Relaxed structures from a DFT study of C on O's site in ZrSiO4 (I41/amd)

They can include metastable forms and reference structures, such as a clean host or a free molecule. Learned potentials proposed many of the starting structures, and made any amorphous part.

A periodic cell (CO167Si42Zr42, charge +4), relaxed in r2SCAN with forces of up to 0.16 eV/Å left:
252
Lattice="-13.2452 0 5.988 -6.6226 -13.2452 0 3.3113 3.3113 14.9701" pbc="T T T"
O -4.559 -8.214 0.379
Si -3.312 -4.936 0.734
O -6.42 -10.362 1.102
O -10.05 -12.81 1.816
O -3.312 -6.158 1.824
O -3.305 -3.737 1.824
C -7.253 -12.602 1.936
Si -6.614 -4.955 2.244
Zr -3.357 -1.668 2.245
Si -5.313 -10.301 2.251
O -7.821 -8.273 2.598
O -5.415 -1.655 2.678
O -1.208 -1.642 2.668
O -7.789 -12.072 2.798
O -5.403 -8.702 2.759
O -12.093 -11.581 3.338
O -7.832 -4.981 3.315
O -5.391 -4.956 3.31
O -5.345 -11.405 3.4
Zr -10.11 -11.593 3.726
Zr -9.932 -4.969 3.742
Si -6.636 -1.653 3.75
Si -6.738 -8.343 3.779
Zr -3.312 -4.929 3.762
O -9.921 -7.08 4.143
O -3.337 -7.085 4.136
O -3.302 -0.42 4.148
O -9.905 -9.516 4.152
O -9.938 -2.881 4.181
O -3.306 -2.854 4.161
O -6.798 -9.589 4.799
O -13.256 -9.52 4.82
O -13.252 -7.09 4.816
O -6.559 -7.101 4.762
O -6.627 -2.875 4.818
O -6.635 -0.43 4.821
O 0.015 -0.38 4.784
Si -9.913 -8.289 5.226
Zr -13.24 -5.008 5.219
Zr -6.625 -4.959 5.223
Si -9.933 -1.658 5.246
Si -3.299 -1.635 5.238
Zr -13.28 -11.6 5.273
Zr -6.531 -11.61 5.375
O -8.684 -11.615 5.531
O -4.531 -4.961 5.646
O -2.097 -4.964 5.646
O -17.862 -11.784 5.678
O -11.147 -11.588 5.651
O -15.383 -11.537 5.713
O -11.158 -4.99 5.662
O -8.714 -4.99 5.653
O -4.546 -8.365 6.258
O -15.359 -8.317 6.334
O -11.136 -8.301 6.291
O -8.692 -8.261 6.294
O -8.721 -1.65 6.33
O -11.157 -1.636 6.326
O -4.523 -1.637 6.301
O -2.07 -1.644 6.295
Si -16.621 -11.717 6.701
Si -9.872 -11.596 6.679
Zr -13.199 -8.297 6.712
Si -9.934 -4.99 6.728
Si -3.315 -4.966 6.724
Zr -6.613 -1.665 6.739
Zr -6.618 -8.272 6.76
Zr -13.241 -1.801 6.754
O -6.621 -6.195 7.13
O -6.634 -3.755 7.142
O -13.24 -10.375 7.162
O -6.58 -10.393 7.182
O -13.255 -6.22 7.155
O -13.242 -3.79 7.166
O -6.636 0.439 7.161
O 0.035 0.433 7.187
O -16.966 -10.377 7.711
O -9.859 -10.376 7.753
O -9.934 -6.206 7.802
O -3.326 -6.196 7.779
O -9.946 -3.762 7.795
O -3.311 -3.743 7.791
O -3.249 0.44 7.763
O -9.91 0.449 7.882
Si -13.219 -11.593 8.236
Zr -9.913 -8.291 8.222
Zr -3.303 -8.281 8.217
Zr -16.406 -8.14 8.23
Si -13.248 -5.018 8.242
Si -6.632 -4.975 8.213
Zr -9.909 -1.707 8.239
Zr -3.304 -1.648 8.224
Si 0.04 1.644 8.28
O -14.424 -8.29 8.649
O -12.003 -8.301 8.64
O -7.825 -8.292 8.644
O -5.398 -8.281 8.64
O -12.04 -1.592 8.63
O -5.402 -1.644 8.645
O -7.841 -1.655 8.662
O -1.209 -1.659 8.658
O -14.46 -11.552 9.291
O -12 -11.599 9.297
O -14.474 -4.988 9.299
O -12.028 -4.988 9.302
O -7.852 -4.977 9.286
O -5.414 -4.972 9.28
O -1.19 1.65 9.322
O 1.256 1.646 9.344
Si -13.196 -8.295 9.736
Si -6.611 -8.285 9.725
Zr -9.936 -5.001 9.727
Zr -3.325 -4.95 9.695
Si 0.004 -1.66 9.742
Si -13.23 -1.642 9.745
Si -6.613 -1.65 9.73
Zr -3.274 1.653 9.706
Zr -16.432 -11.7 9.877
O -16.479 -9.53 10.095
O -9.928 -9.511 10.133
O -9.936 -7.079 10.145
O -3.328 -7.041 10.132
O -9.954 -2.9 10.145
O -3.316 -2.861 10.141
O -3.303 -0.423 10.134
O -9.936 -0.479 10.193
O -13.228 -9.515 10.8
O -6.611 -9.5 10.804
O -13.234 -7.068 10.791
O -6.626 -7.064 10.791
O -13.227 -2.861 10.8
O -6.617 -2.87 10.797
O -6.628 -0.424 10.796
O 0.013 -0.439 10.817
Si -16.549 -8.323 11.2
Si -9.942 -8.298 11.216
Si -3.334 -8.257 11.192
Zr -13.239 -4.978 11.226
Zr -6.64 -4.963 11.199
Si -3.31 -1.64 11.212
Si -9.937 -1.715 11.254
Zr -6.548 1.649 11.253
Zr 0.022 1.65 11.255
O -11.16 -4.977 11.646
O -8.723 -4.979 11.643
O -4.554 -4.942 11.611
O -2.104 -4.938 11.629
O -4.498 1.666 11.648
O -17.71 -11.617 11.712
O -15.29 -11.634 11.695
O -2.064 1.666 11.653
O 2.108 1.707 11.712
O -15.341 -8.29 12.278
O -11.157 -8.297 12.295
O -8.721 -8.293 12.287
O -4.54 -8.258 12.296
O -11.16 -1.674 12.315
O -8.714 -1.69 12.311
O -4.529 -1.627 12.289
O -2.094 -1.639 12.294
Zr -13.244 -8.285 12.724
Zr -6.661 -8.28 12.696
Si -9.941 -4.978 12.72
Si -3.337 -4.92 12.664
Zr -6.621 -1.662 12.725
Zr 0.001 -1.659 12.724
Si -3.28 1.678 12.722
Zr -13.239 -1.688 12.754
Si -9.87 1.632 12.797
O -13.254 -6.194 13.136
O -6.626 -6.204 13.134
O -13.251 -3.759 13.142
O -6.649 -3.756 13.137
O -13.237 -10.379 13.158
O -6.616 -10.353 13.173
O -6.596 0.43 13.161
O 0.025 0.44 13.167
O -3.342 -6.137 13.75
O -16.512 -10.378 13.829
O -9.915 -10.359 13.805
O -9.943 -6.197 13.794
O -9.941 -3.762 13.799
O -3.352 -3.714 13.762
O -9.898 0.413 13.847
O -3.301 0.458 13.794
Zr -3.334 -8.206 14.107
Zr -9.948 -8.276 14.216
Si -13.258 -4.981 14.216
Si -6.674 -4.98 14.193
Zr -9.924 -1.674 14.246
Zr -3.311 -1.597 14.195
Si -6.614 1.649 14.237
Si 0.009 1.664 14.234
O -14.47 -8.276 14.638
O -12.032 -8.277 14.646
O -7.828 -8.239 14.622
O -7.832 -1.658 14.65
O -1.223 -1.648 14.644
O -5.335 -8.307 14.741
O -12.022 -1.667 14.658
O -5.386 -1.672 14.651
O -14.477 -4.975 15.285
O -12.043 -4.976 15.294
O -7.863 -4.992 15.298
O -5.44 -4.985 15.26
O -7.829 1.645 15.32
O -1.215 1.641 15.302
O -5.395 1.657 15.306
O 1.228 1.683 15.324
Zr -3.412 -4.862 15.583
Si -13.255 -8.277 15.714
Si -6.643 -8.276 15.714
Zr -9.966 -4.973 15.711
Si -6.612 -1.657 15.719
Zr -3.318 1.664 15.721
Zr -9.908 1.653 15.773
O -16.565 -9.487 16.139
O -9.958 -7.061 16.149
O -3.314 -0.438 16.133
O -9.95 -9.497 16.153
O -9.933 -2.888 16.151
O -3.263 -2.893 16.165
O -9.926 -0.436 16.18
O -13.259 -9.493 16.796
O -13.26 -7.063 16.799
O -6.592 -7.083 16.824
O -13.25 -2.88 16.804
O -6.613 -2.887 16.784
O -6.617 -0.445 16.803
Si -9.998 -8.278 17.213
Zr -13.264 -4.965 17.212
Zr -6.668 -4.954 17.205
Si -9.932 -1.67 17.226
Zr -6.617 1.648 17.227
O -11.179 -4.993 17.648
O -8.728 -4.995 17.644
O -4.537 1.654 17.645
O -8.706 1.713 17.703
O -15.37 -8.252 18.276
O -11.193 -8.279 18.311
O -11.147 -1.677 18.305
O -8.712 -1.682 18.3
Zr -13.265 -8.29 18.681
Si -9.955 -4.994 18.708
Si -9.926 1.703 18.777
O -6.597 2.88 19.149
O -13.334 -6.215 19.184
O -13.253 -3.76 19.153
O -9.924 0.442 19.814
O -9.946 2.899 19.919
Si -13.287 -4.972 20.229
O -12.017 -1.655 20.643

A periodic cell (CO167Si42Zr42, charge -1, atomic moments summing to 0.5 μB), relaxed in r2SCAN:
252
Lattice="-13.2452 0 5.988 -6.6226 -13.2452 0 3.3113 3.3113 14.9701" pbc="T T T"
O -4.525 -8.262 0.327
Si -3.311 -4.968 0.745
C -6.623 -12.85 1.164
O -6.624 -10.256 1.236
O -9.914 -12.804 1.826
O -3.305 -6.186 1.821
O -3.319 -3.751 1.819
Si -6.622 -4.955 2.245
Zr -3.289 -1.656 2.238
Si -6.625 -11.512 2.282
O -7.851 -8.234 2.689
O -5.395 -8.234 2.69
O -1.243 -1.736 2.686
O -5.394 -1.65 2.666
O -12.025 -11.588 3.316
O -7.842 -4.958 3.315
O -5.403 -4.96 3.318
O -7.849 -11.465 3.379
O -5.401 -11.465 3.378
Si -6.623 -8.251 3.749
Zr -9.935 -4.966 3.737
Zr -3.311 -4.961 3.741
Si -6.614 -1.652 3.737
Zr -9.921 -11.582 3.75
O -9.947 -9.49 4.171
O -9.942 -7.052 4.17
O -3.305 -7.05 4.173
O -9.922 -2.877 4.155
O -3.329 -2.878 4.172
O -3.305 -0.432 4.167
O -13.245 -9.503 4.811
O -6.624 -9.457 4.84
O -13.245 -7.066 4.814
O -6.624 -7.033 4.826
O -6.618 -2.87 4.811
O -6.617 -0.433 4.811
O -0.002 -0.424 4.785
Zr -13.248 -11.591 5.236
Zr -6.626 -11.567 5.24
Si -9.939 -8.272 5.242
Zr -13.245 -4.977 5.242
Zr -6.622 -4.957 5.241
Si -9.925 -1.659 5.23
Si -3.314 -1.653 5.236
O -17.759 -11.567 5.652
O -15.329 -11.598 5.673
O -11.159 -11.588 5.665
O -8.721 -11.589 5.681
O -11.15 -4.971 5.659
O -8.712 -4.963 5.664
O -4.532 -4.966 5.667
O -2.092 -4.962 5.666
O -15.335 -8.281 6.309
O -11.157 -8.278 6.316
O -8.72 -8.269 6.315
O -4.527 -8.27 6.316
O -11.138 -1.68 6.3
O -4.532 -1.65 6.311
O -2.096 -1.654 6.309
O -8.705 -1.65 6.302
Si -16.558 -11.585 6.739
Si -9.944 -11.589 6.742
Zr -13.249 -8.288 6.736
Zr -6.623 -8.269 6.737
Si -9.933 -4.967 6.734
Si -3.312 -4.966 6.738
Zr -13.245 -1.675 6.684
Zr -6.625 -1.652 6.736
O -13.246 -3.799 7.146
O -13.246 -10.373 7.163
O -6.632 -10.365 7.161
O -13.246 -6.222 7.173
O -6.624 -6.18 7.166
O -6.623 -3.742 7.163
O -6.623 0.434 7.163
O -0.007 0.435 7.152
O -16.552 -10.364 7.81
O -9.944 -10.369 7.814
O -9.937 -6.187 7.807
O -3.311 -6.186 7.81
O -9.925 -3.752 7.809
O -3.314 -3.747 7.81
O -9.955 0.442 7.814
O -3.325 0.436 7.813
Si -13.251 -11.592 8.235
Zr -16.563 -8.276 8.237
Zr -9.936 -8.277 8.235
Zr -3.311 -8.28 8.237
Si -13.246 -4.991 8.233
Si -6.623 -4.961 8.236
Zr -9.955 -1.656 8.227
Zr -3.313 -1.657 8.231
Si -0.006 1.654 8.224
O -1.223 -1.657 8.65
O -14.468 -8.283 8.661
O -12.025 -8.285 8.664
O -7.845 -8.275 8.656
O -5.405 -8.277 8.657
O -12.002 -1.736 8.675
O -7.849 -1.654 8.655
O -5.406 -1.657 8.658
O -14.47 -11.589 9.306
O -12.03 -11.59 9.306
O -14.464 -4.976 9.31
O -12.027 -4.979 9.309
O -7.842 -4.966 9.307
O -5.402 -4.964 9.307
O -1.224 1.65 9.299
O 1.216 1.653 9.288
Zr -16.575 -11.582 9.737
Si -13.248 -8.279 9.732
Si -6.625 -8.279 9.729
Zr -9.935 -4.963 9.728
Zr -3.311 -4.975 9.734
Si -13.245 -1.658 9.708
Si -6.63 -1.657 9.726
Si -0.002 -1.66 9.72
Zr -3.314 1.655 9.73
O -16.547 -9.489 10.161
O -9.931 -9.498 10.157
O -9.931 -7.058 10.154
O -3.311 -7.067 10.151
O -9.917 -2.879 10.159
O -3.312 -2.878 10.153
O -9.942 -0.433 10.153
O -3.313 -0.437 10.152
O -13.247 -9.498 10.804
O -6.632 -9.503 10.793
O -13.246 -7.059 10.805
O -6.628 -7.059 10.8
O -13.245 -2.865 10.813
O -6.626 -2.876 10.8
O -6.627 -0.437 10.798
O -0.003 -0.441 10.792
Si -16.553 -8.27 11.232
Si -9.929 -8.277 11.228
Si -3.311 -8.289 11.228
Zr -13.246 -4.957 11.225
Zr -6.62 -4.97 11.228
Si -9.933 -1.654 11.222
Si -3.311 -1.657 11.224
Zr -6.626 1.655 11.223
Zr 0.002 1.652 11.214
O 2.089 1.617 11.609
O -4.532 1.655 11.649
O -2.093 1.654 11.646
O -17.775 -11.594 11.668
O -15.335 -11.59 11.651
O -11.153 -4.967 11.65
O -8.713 -4.972 11.65
O -4.529 -4.97 11.651
O -2.093 -4.971 11.65
O -15.334 -8.274 12.304
O -11.151 -8.277 12.297
O -8.711 -8.277 12.3
O -4.548 -8.29 12.271
O -11.152 -1.654 12.296
O -8.714 -1.651 12.297
O -4.533 -1.652 12.293
O -2.09 -1.653 12.294
Zr -13.243 -8.276 12.723
Zr -6.61 -8.28 12.724
Si -9.933 -4.97 12.72
Si -3.311 -4.971 12.731
Zr -13.247 -1.65 12.706
Zr -6.623 -1.656 12.719
Zr 0.002 -1.658 12.717
Si -9.928 1.653 12.726
Si -3.311 1.656 12.72
O -13.237 -10.369 13.144
O -6.621 -10.375 13.137
O -13.244 -6.183 13.146
O -6.627 -6.183 13.147
O -13.245 -3.744 13.149
O -6.623 -3.747 13.146
O -6.617 0.436 13.142
O -0.009 0.432 13.136
O -16.549 -10.371 13.794
O -9.935 -10.369 13.791
O -9.934 -6.188 13.794
O -3.31 -6.169 13.815
O -9.933 -3.75 13.79
O -3.311 -3.729 13.78
O -9.924 0.433 13.796
O -3.31 0.437 13.791
Zr -9.929 -8.279 14.22
Zr -3.311 -8.315 14.248
Si -13.245 -4.965 14.219
Si -6.624 -4.965 14.221
Zr -9.936 -1.661 14.217
Zr -3.309 -1.653 14.218
Si -6.615 1.655 14.214
Si -0.007 1.651 14.21
O -14.46 -8.278 14.645
O -12.023 -8.276 14.642
O -5.421 -8.257 14.634
O -12.028 -1.658 14.637
O -7.841 -1.661 14.641
O -5.403 -1.655 14.64
O -1.219 -1.654 14.643
O -7.85 -8.286 14.654
O -14.465 -4.969 15.291
O -12.026 -4.968 15.291
O -7.847 -4.967 15.29
O -5.41 -4.952 15.297
O 1.206 1.63 15.281
O -7.836 1.654 15.28
O -5.397 1.653 15.288
O -1.226 1.663 15.282
Si -13.241 -8.279 15.717
Si -6.622 -8.275 15.721
Zr -9.933 -4.971 15.716
Zr -3.311 -4.953 15.713
Si -6.621 -1.658 15.713
Zr -9.932 1.648 15.703
Zr -3.304 1.66 15.717
O -16.555 -9.505 16.133
O -9.937 -9.496 16.143
O -9.936 -7.059 16.144
O -9.934 -2.885 16.133
O -3.31 -2.856 16.137
O -9.933 -0.452 16.131
O -3.309 -0.424 16.143
O -13.234 -9.502 16.782
O -13.237 -7.058 16.787
O -6.629 -7.053 16.791
O -13.25 -2.879 16.782
O -6.621 -2.875 16.788
O -6.619 -0.437 16.782
Si -9.935 -8.278 17.218
Zr -13.248 -4.97 17.215
Zr -6.617 -4.966 17.217
Si -9.934 -1.668 17.209
Zr -6.62 1.655 17.205
O -11.154 -4.97 17.638
O -8.715 -4.967 17.637
O -8.709 1.617 17.598
O -4.525 1.657 17.637
O -15.319 -8.29 18.259
O -11.156 -8.279 18.289
O -11.158 -1.68 18.274
O -8.711 -1.678 18.276
Zr -13.257 -8.279 18.713
Si -9.934 -4.971 18.71
Si -9.933 1.617 18.668
O -13.241 -6.184 19.135
O -13.247 -3.748 19.133
O -6.622 2.872 19.127
O -9.933 0.385 19.719
O -9.933 2.849 19.691
Si -13.245 -4.965 20.209
O -12.029 -1.665 20.627

A periodic cell (CO167Si42Zr42, charge +1, atomic moments summing to 0.6 μB), relaxed in r2SCAN with forces of up to 0.16 eV/Å left:
252
Lattice="-13.2452 0 5.988 -6.6226 -13.2452 0 3.3113 3.3113 14.9701" pbc="T T T"
O -4.546 -8.299 0.327
Si -3.304 -4.964 0.75
O -6.648 -10.561 1.138
C -0.428 -0.009 1.724
O -9.931 -12.797 1.83
O -3.316 -6.185 1.821
O -3.287 -3.74 1.825
Si -6.619 -4.976 2.242
Zr -3.363 -1.632 2.23
Si -6.726 -11.589 2.391
O -1.031 -1.08 2.579
O -7.839 -8.319 2.677
O -5.417 -8.316 2.666
O -5.395 -1.651 2.666
O -12.045 -11.582 3.323
O -7.838 -4.966 3.314
O -5.395 -4.954 3.31
O -5.434 -11.525 3.372
O -7.896 -11.356 3.48
Zr -9.926 -4.966 3.737
Zr -3.311 -4.968 3.739
Si -6.621 -1.65 3.739
Zr -9.971 -11.556 3.785
Si -6.623 -8.272 3.757
O -3.201 -2.829 4.119
O -9.975 -9.479 4.183
O -3.328 -7.054 4.164
O -9.933 -7.049 4.172
O -9.906 -2.875 4.152
O -3.294 -0.417 4.157
O -13.259 -9.509 4.816
O -13.253 -7.077 4.81
O -6.622 -7.031 4.801
O -6.608 -2.87 4.805
O -6.613 -0.43 4.807
O -6.597 -9.449 4.877
O 0.118 -0.369 4.853
Zr -13.274 -11.591 5.247
Zr -13.247 -5.02 5.217
Zr -6.623 -4.954 5.234
Si -9.881 -1.655 5.219
Si -3.272 -1.635 5.231
Zr -6.636 -11.522 5.318
Si -9.945 -8.261 5.253
O -4.523 -4.93 5.649
O -17.83 -11.654 5.678
O -15.376 -11.595 5.667
O -11.179 -11.585 5.68
O -8.738 -11.596 5.725
O -11.162 -4.953 5.668
O -8.716 -4.963 5.659
O -2.09 -4.95 5.654
O -15.35 -8.284 6.316
O -11.165 -8.267 6.323
O -8.722 -8.269 6.32
O -4.531 -8.263 6.321
O -11.105 -1.665 6.284
O -4.506 -1.667 6.286
O -8.675 -1.648 6.303
O -2.067 -1.607 6.316
Zr -13.157 -1.81 6.612
Si -16.598 -11.602 6.742
Zr -13.254 -8.3 6.741
Si -9.933 -4.965 6.734
Si -3.308 -4.948 6.729
Zr -6.589 -1.652 6.733
Si -9.969 -11.586 6.768
Zr -6.627 -8.247 6.753
O -13.268 -10.378 7.166
O -6.631 -10.349 7.202
O -13.238 -6.218 7.155
O -6.616 -6.168 7.156
O -13.298 -3.793 7.174
O -6.616 -3.735 7.159
O -6.631 0.434 7.164
O -0.007 0.454 7.196
O -16.589 -10.377 7.808
O -9.965 -10.363 7.833
O -9.938 -6.181 7.809
O -3.314 -6.169 7.798
O -9.918 -3.745 7.805
O -3.301 -3.73 7.803
O -9.97 0.429 7.821
O -3.35 0.44 7.837
Si -13.264 -11.595 8.242
Zr -16.559 -8.284 8.235
Zr -9.943 -8.272 8.244
Zr -3.314 -8.266 8.223
Si -13.248 -5.016 8.239
Si -6.617 -4.953 8.234
Zr -9.874 -1.661 8.232
Zr -3.296 -1.645 8.241
Si -6.634 -11.575 8.268
O -14.473 -8.282 8.662
O -12.034 -8.282 8.664
O -7.849 -8.264 8.666
O -5.407 -8.265 8.665
O -11.946 -1.747 8.655
O -7.812 -1.651 8.66
O -5.382 -1.653 8.656
O -1.209 -1.649 8.664
O -14.486 -11.595 9.309
O -12.046 -11.586 9.316
O -14.467 -5.009 9.306
O -12.027 -4.967 9.303
O -7.836 -4.963 9.306
O -5.398 -4.956 9.305
O -1.234 1.665 9.331
O 1.214 1.666 9.327
Zr -16.578 -11.583 9.744
Zr -9.952 -11.583 9.749
Si -13.253 -8.275 9.735
Si -6.629 -8.272 9.737
Zr -9.923 -4.964 9.728
Zr -3.309 -4.953 9.722
Si -6.596 -1.653 9.736
Si 0.01 -1.65 9.737
Si -13.104 -1.547 9.747
O -3.314 -7.043 10.137
O -16.56 -9.491 10.157
O -9.939 -9.492 10.165
O -9.94 -7.052 10.16
O -9.888 -2.877 10.158
O -3.302 -2.869 10.156
O -9.935 -0.436 10.16
O -3.303 -0.433 10.169
O -13.347 -2.816 10.71
O -13.252 -9.49 10.811
O -6.632 -9.492 10.813
O -6.627 -7.055 10.811
O -13.248 -7.048 10.803
O -6.606 -2.873 10.807
O -6.606 -0.434 10.807
O 0.009 -0.433 10.811
Zr -13.255 -11.585 11.229
Si -16.563 -8.27 11.229
Si -9.941 -8.271 11.233
Si -3.317 -8.265 11.198
Zr -13.248 -4.956 11.211
Zr -6.62 -4.965 11.232
Si -9.916 -1.659 11.231
Si -3.304 -1.655 11.235
Zr -0.008 1.657 11.242
O -11.155 -4.942 11.644
O 2.093 1.684 11.649
O -17.778 -11.568 11.674
O -15.341 -11.59 11.655
O -8.712 -4.972 11.653
O -4.529 -4.965 11.654
O -2.091 -4.967 11.651
O -4.536 1.659 11.658
O -2.095 1.663 11.666
O -15.341 -8.268 12.297
O -11.158 -8.271 12.305
O -8.721 -8.277 12.307
O -4.535 -8.264 12.28
O -11.151 -1.682 12.289
O -4.522 -1.662 12.308
O -2.086 -1.663 12.31
O -8.705 -1.646 12.309
Si -16.553 -11.584 12.733
Zr -13.249 -8.267 12.725
Zr -6.642 -8.282 12.725
Si -9.936 -4.962 12.72
Si -3.31 -4.959 12.723
Zr -6.613 -1.655 12.728
Zr 0.001 -1.664 12.727
Zr -13.235 -1.626 12.742
Si -3.318 1.658 12.731
O -13.25 -10.363 13.149
O -13.247 -6.165 13.135
O -13.244 -3.726 13.118
O -6.623 0.437 13.147
O -6.603 -10.378 13.168
O -6.615 -6.193 13.157
O -6.616 -3.751 13.153
O 0.001 0.429 13.152
O -16.552 -10.365 13.804
O -9.942 -10.369 13.805
O -9.94 -6.182 13.794
O -3.313 -6.189 13.796
O -3.308 -3.759 13.814
O -9.928 -3.744 13.795
O -9.939 0.438 13.802
O -3.314 0.436 13.802
Zr -3.335 -8.257 14.142
Zr -9.942 -8.273 14.225
Si -6.619 -4.971 14.226
Si -13.245 -4.944 14.205
Zr -9.923 -1.657 14.223
Zr -3.307 -1.662 14.225
Si 0.015 1.639 14.233
Si -6.627 1.659 14.214
O -14.469 -8.264 14.639
O -12.03 -8.27 14.644
O -7.842 -8.274 14.649
O -5.399 -8.305 14.644
O -7.837 -1.659 14.648
O -5.397 -1.658 14.648
O -12.019 -1.65 14.647
O -1.215 -1.649 14.652
O -7.839 -4.964 15.298
O -5.397 -4.985 15.301
O -14.464 -4.944 15.281
O -12.028 -4.946 15.281
O 1.221 1.584 15.324
O -7.842 1.654 15.29
O -5.408 1.656 15.29
O -1.217 1.666 15.301
Si -13.251 -8.27 15.713
Si -6.622 -8.27 15.721
Zr -9.937 -4.966 15.71
Zr -3.317 -4.99 15.734
Si -6.617 -1.659 15.719
Zr -9.934 1.66 15.711
Zr -3.326 1.652 15.707
O -16.559 -9.49 16.13
O -9.938 -9.5 16.146
O -9.945 -7.059 16.14
O -9.932 -2.875 16.134
O -3.307 -0.446 16.138
O -3.309 -2.899 16.152
O -9.93 -0.432 16.152
O -13.252 -9.492 16.783
O -13.251 -7.052 16.787
O -6.626 -7.052 16.794
O -13.241 -2.872 16.794
O -6.61 -2.88 16.79
O -6.625 -0.438 16.788
Si -9.947 -8.277 17.215
Zr -13.249 -4.965 17.209
Zr -6.634 -4.965 17.224
Si -9.929 -1.661 17.212
Zr -6.615 1.657 17.201
O -11.162 -4.977 17.635
O -8.723 -4.972 17.637
O -8.703 1.684 17.625
O -4.519 1.656 17.628
O -15.349 -8.261 18.269
O -11.168 -8.278 18.288
O -11.149 -1.677 18.286
O -8.709 -1.681 18.284
Zr -13.25 -8.282 18.703
Si -9.944 -4.985 18.706
Si -9.924 1.674 18.685
O -13.264 -6.2 19.144
O -13.254 -3.757 19.14
O -6.596 2.875 19.12
O -9.913 0.409 19.712
O -9.916 2.877 19.793
Si -13.257 -4.977 20.212
O -12.02 -1.667 20.63
